{"compound": "BaAgTeF", "space_group": "P4/nmm", "method": "PBEsol", "elastic constant C13 [GPa]": 39.87, "elastic constant C33 [GPa]": 50.99, "elastic constant C44 [GPa]": 16.83, "ν_H": 0.336, "v_L (polycrystal) [km/s]": 3.268, "polycrystalline transverse sound velocity [km/s]": 1.624}
{"compound": "In2PSb", "space_group": "R-3m, #166", "method": "r2SCAN", "elastic constant C13 [GPa]": 45.80, "elastic constant C33 [GPa]": 103.1, "elastic constant C44 [GPa]": 35.14, "Drude plasma energy ħω_p averaged over directions [eV]": 6.223, "intraband plasma frequency ω_p (E ∥ ab) [eV]": 6.423, "Drude ħω_p (c-axis component) [eV]": 5.802}
{"compound": "WAlN2", "space_group": "P3m1, #156", "method": "PBEsol", "elastic constant C13 [GPa]": 160.2, "elastic constant C33 [GPa]": 577.8, "elastic constant C44 [GPa]": 70.72, "Drude plasma energy ħω_p averaged over directions [eV]": 3.466, "intraband plasma frequency ω_p (E ∥ ab) [eV]": 3.223, "Drude ħω_p (c-axis component) [eV]": 3.907}
{"compound": "NiTe (nickel monotelluride)", "space_group": "P63/mmc, #194", "system": "constrained to the PdTe lattice", "method": "PBEsol", "elastic constant C13 [GPa]": 21.97, "elastic constant C33 [GPa]": 73.23, "elastic constant C44 [GPa]": 8.16, "max. atomic spin moment m_s [μB]": 0.000, "ν_H": 0.364, "v_L (polycrystal) [km/s]": 2.913}
{"compound": "ZrMoN2", "space_group": "P-6m2, #187", "method": "r2SCAN", "elastic constant C13 [GPa]": 211.5, "elastic constant C33 [GPa]": 432.6, "elastic constant C44 [GPa]": 145.7, "Drude plasma energy ħω_p averaged over directions [eV]": 2.789, "intraband plasma frequency ω_p (E ∥ ab) [eV]": 3.008, "Drude ħω_p (c-axis component) [eV]": 2.289}
{"compound": "Ta2WCu", "space_group": "P4/mmm, #123", "method": "PBEsol", "elastic constant C13 [GPa]": 163.7, "elastic constant C33 [GPa]": 310.9, "elastic constant C44 [GPa]": 68.63, "Drude plasma energy ħω_p averaged over directions [eV]": 5.025, "intraband plasma frequency ω_p (E ∥ ab) [eV]": 4.791, "Drude ħω_p (c-axis component) [eV]": 5.464}
{"compound": "L10 TiGa", "method": "PBEsol", "elastic constant C13 [GPa]": 97.75, "elastic constant C33 [GPa]": 200.3, "elastic constant C44 [GPa]": 117.6, "Drude plasma energy ħω_p averaged over directions [eV]": 4.964, "intraband plasma frequency ω_p (E ∥ ab) [eV]": 5.248, "Drude ħω_p (c-axis component) [eV]": 4.339}
{"compound": "MoPdSi2", "space_group": "P4/mmm, #123", "method": "PBEsol", "elastic constant C13 [GPa]": 137.9, "elastic constant C33 [GPa]": 318.4, "elastic constant C44 [GPa]": 15.94, "ν_H": 0.416, "v_L (polycrystal) [km/s]": 5.606, "polycrystalline transverse sound velocity [km/s]": 2.121}
{"compound": "InAl2P2As", "space_group": "P3m1, #156", "method": "PBEsol", "elastic constant C13 [GPa]": 41.21, "elastic constant C33 [GPa]": 145.1, "elastic constant C44 [GPa]": 32.54, "ν_H": 0.283, "empirical-model Hv [GPa]": 5.685, "v_L (polycrystal) [km/s]": 5.794}
{"compound": "epsilon-titanium(II) hydride", "system": "under 12 GPa", "method": "PBEsol", "elastic constant C13 [GPa]": 163.1, "elastic constant C33 [GPa]": 219.5, "elastic constant C44 [GPa]": 34.65, "ν_H": 0.407, "v_L (polycrystal) [km/s]": 7.616, "polycrystalline transverse sound velocity [km/s]": 3.009}
{"compound": "MgPt", "space_group": "P-6m2, #187", "method": "PBEsol", "elastic constant C13 [GPa]": 102.0, "elastic constant C33 [GPa]": 249.7, "elastic constant C44 [GPa]": 57.47, "ν_H": 0.356, "v_L (polycrystal) [km/s]": 4.080, "polycrystalline transverse sound velocity [km/s]": 1.927}
{"compound": "RbYTe2", "space_group": "R-3m, #166", "method": "PBEsol", "elastic constant C13 [GPa]": 19.21, "elastic constant C33 [GPa]": 51.10, "elastic constant C44 [GPa]": 20.41, "ν_H": 0.252, "v_L (polycrystal) [km/s]": 3.291, "polycrystalline transverse sound velocity [km/s]": 1.895}
{"compound": "wurtzite beryllium monoxide", "method": "PBEsol", "elastic constant C13 [GPa]": 91.17, "elastic constant C33 [GPa]": 479.9, "elastic constant C44 [GPa]": 138.6, "ν_H": 0.214, "v_L (polycrystal) [km/s]": 11.86, "polycrystalline transverse sound velocity [km/s]": 7.159, "measured": "C13 = 88.48 GPa (wurtzite, single crystal, 298 K, adiabatic), C33 = 491.6 GPa (single crystal, 300 K), C44 = 147.7 GPa (bromellite, single crystal), Poisson's ratio = 0.26 (ceramic, 99.5% BeO), longitudinal speed of sound = 12.16 km/s (298 K), transverse speed of sound = 7.41 km/s (298 K)"}
{"compound": "Li2CN2 (dilithium cyanamide)", "space_group": "I4/mmm, #139", "system": "(001) biaxial strain, ε = -3%", "method": "PBEsol", "elastic constant C13 [GPa]": 49.56, "elastic constant C33 [GPa]": 171.9, "elastic constant C44 [GPa]": 5.61, "elastic strain energy [meV per atom]": 4.971, "half-trace of the in-plane stress tensor (compression negative) [GPa]": -2.241, "ν_H": 0.382}
{"compound": "AlPS4 (aluminium thiophosphate)", "space_group": "I-4, #82", "method": "PBEsol", "elastic constant C13 [GPa]": 23.31, "elastic constant C33 [GPa]": 40.77, "elastic constant C44 [GPa]": 26.89, "ν_H": 0.226, "v_L (polycrystal) [km/s]": 4.438, "polycrystalline transverse sound velocity [km/s]": 2.640}
{"compound": "AlB2-type tantalum diboride", "method": "PBEsol", "elastic constant C13 [GPa]": 210.6, "elastic constant C33 [GPa]": 487.8, "elastic constant C44 [GPa]": 230.2, "ν_H": 0.226, "v_L (polycrystal) [km/s]": 6.993, "polycrystalline transverse sound velocity [km/s]": 4.160}
{"compound": "ZnSiN2 (zinc silicon nitride)", "space_group": "P3m1, #156", "system": "(0001) biaxial strain, ε = +1%", "method": "PBEsol", "elastic constant C13 [GPa]": 87.14, "elastic constant C33 [GPa]": 386.3, "elastic constant C44 [GPa]": 73.90, "elastic strain energy [meV per atom]": 2.200, "half-trace of the in-plane stress tensor (compression negative) [GPa]": 3.908, "ν_H": 0.275}
{"compound": "NbIr2Al", "space_group": "P4/mmm, #123", "method": "PBEsol", "elastic constant C13 [GPa]": 197.7, "elastic constant C33 [GPa]": 403.5, "elastic constant C44 [GPa]": 162.3, "ν_H": 0.279, "v_L (polycrystal) [km/s]": 5.605, "polycrystalline transverse sound velocity [km/s]": 3.101}
{"compound": "KInSe2", "space_group": "I4/mcm", "method": "LDA", "elastic constant C13 [GPa]": 11.80, "elastic constant C33 [GPa]": 84.51, "elastic constant C44 [GPa]": 12.68, "ν_H": 0.256, "v_L (polycrystal) [km/s]": 3.204, "polycrystalline transverse sound velocity [km/s]": 1.834}
{"compound": "ZrWC", "space_group": "P3m1, #156", "method": "r2SCAN", "elastic constant C13 [GPa]": 132.9, "elastic constant C33 [GPa]": 450.8, "elastic constant C44 [GPa]": 96.90, "ν_H": 0.302, "v_L (polycrystal) [km/s]": 5.810, "polycrystalline transverse sound velocity [km/s]": 3.092}
{"compound": "RuAgRh2", "space_group": "P3m1, #156", "method": "r2SCAN", "elastic constant C13 [GPa]": 144.2, "elastic constant C33 [GPa]": 324.4, "elastic constant C44 [GPa]": 46.33, "Drude plasma energy ħω_p averaged over directions [eV]": 5.819, "intraband plasma frequency ω_p (E ∥ ab) [eV]": 6.483, "Drude ħω_p (c-axis component) [eV]": 4.185}
{"compound": "Al4Sb3As", "space_group": "R3m, #160", "method": "PBEsol", "elastic constant C13 [GPa]": 31.32, "elastic constant C33 [GPa]": 110.7, "elastic constant C44 [GPa]": 26.88, "ν_H": 0.273, "empirical-model Hv [GPa]": 4.591, "v_L (polycrystal) [km/s]": 4.870}
{"compound": "TiAgIr2", "space_group": "P4/mmm, #123", "method": "r2SCAN", "elastic constant C13 [GPa]": 199.3, "elastic constant C33 [GPa]": 336.0, "elastic constant C44 [GPa]": 144.3, "Drude plasma energy ħω_p averaged over directions [eV]": 4.289, "intraband plasma frequency ω_p (E ∥ ab) [eV]": 4.636, "Drude ħω_p (c-axis component) [eV]": 3.493}
{"compound": "Ga2AlN3", "space_group": "P3m1, #156", "system": "(0001) biaxial strain, ε = +2%", "method": "PBEsol", "elastic constant C13 [GPa]": 72.21, "elastic constant C33 [GPa]": 371.4, "elastic constant C44 [GPa]": 96.32, "elastic strain energy [meV per atom]": 11.64, "half-trace of the in-plane stress tensor (compression negative) [GPa]": 8.570, "ν_H": 0.237}
{"compound": "WGeC2", "space_group": "P-4m2, #115", "method": "PBEsol", "elastic constant C13 [GPa]": 144.9, "elastic constant C33 [GPa]": 332.6, "elastic constant C44 [GPa]": 75.68, "Drude plasma energy ħω_p averaged over directions [eV]": 5.882, "intraband plasma frequency ω_p (E ∥ ab) [eV]": 6.202, "Drude ħω_p (c-axis component) [eV]": 5.183}
{"compound": "BeMgZnTe3", "space_group": "P3m1, #156", "method": "PBE", "elastic constant C13 [GPa]": 24.96, "elastic constant C33 [GPa]": 88.07, "elastic constant C44 [GPa]": 16.43, "ν_H": 0.297, "v_L (polycrystal) [km/s]": 3.875, "polycrystalline transverse sound velocity [km/s]": 2.083}
{"compound": "wurtzite aluminium nitride", "space_group": "P63mc, #186", "system": "(0001) biaxial strain, ε = +2%", "method": "PBEsol", "elastic constant C13 [GPa]": 100.3, "elastic constant C33 [GPa]": 295.9, "elastic constant C44 [GPa]": 118.9, "elastic strain energy [meV per atom]": 11.14, "half-trace of the in-plane stress tensor (compression negative) [GPa]": 8.333, "ν_H": 0.232, "measured": "unstrained AlN (P63mc): C13 = 98.9 GPa (single crystal, 300 K), C44 = 124.6 GPa (single crystal, ultrasonic pulse-echo), Poisson's ratio = 0.24 (ceramic); unstrained AlN (wurtzite, P63mc): C33 = 402 GPa (Brillouin scattering)"}
{"compound": "TiNbN2", "space_group": "P-6m2, #187", "method": "r2SCAN", "elastic constant C13 [GPa]": 109.8, "elastic constant C33 [GPa]": 788.9, "elastic constant C44 [GPa]": 135.4, "Drude plasma energy ħω_p averaged over directions [eV]": 3.342, "intraband plasma frequency ω_p (E ∥ ab) [eV]": 3.687, "Drude ħω_p (c-axis component) [eV]": 2.514, "measured": "Ti0.5Nb0.5N (alloy, Fm-3m): plasma energy = 8.57 eV (film, ellipsometry), plasma energy = 8.67 eV (film, ellipsometry)"}
{"compound": "NaYSe2", "space_group": "R-3m", "method": "PBEsol", "elastic constant C13 [GPa]": 22.87, "elastic constant C33 [GPa]": 58.26, "elastic constant C44 [GPa]": 23.65, "ν_H": 0.236, "v_L (polycrystal) [km/s]": 4.141, "polycrystalline transverse sound velocity [km/s]": 2.434}
{"compound": "Hf2CO", "space_group": "P-3m1, #164", "method": "PBEsol", "elastic constant C13 [GPa]": 118.0, "elastic constant C33 [GPa]": 400.5, "elastic constant C44 [GPa]": 94.70, "intraband plasma frequency ω_p (E ∥ ab) [eV]": 2.933, "Drude ħω_p (c-axis component) [eV]": 4.287, "bulk resistivity × MFP, directional mean [10⁻¹⁶ Ω m²]": 19.77}
{"compound": "GaYN2", "space_group": "P-4m2, #115", "method": "PBE", "elastic constant C13 [GPa]": 114.0, "elastic constant C33 [GPa]": 166.1, "elastic constant C44 [GPa]": 32.70, "ν_H": 0.378, "v_L (polycrystal) [km/s]": 5.904, "polycrystalline transverse sound velocity [km/s]": 2.616}
{"compound": "Zr2CB", "space_group": "P-3m1, #164", "method": "PBEsol", "elastic constant C13 [GPa]": 155.4, "elastic constant C33 [GPa]": 287.4, "elastic constant C44 [GPa]": 177.6, "Drude plasma energy ħω_p averaged over directions [eV]": 4.933, "intraband plasma frequency ω_p (E ∥ ab) [eV]": 3.925, "Drude ħω_p (c-axis component) [eV]": 6.496}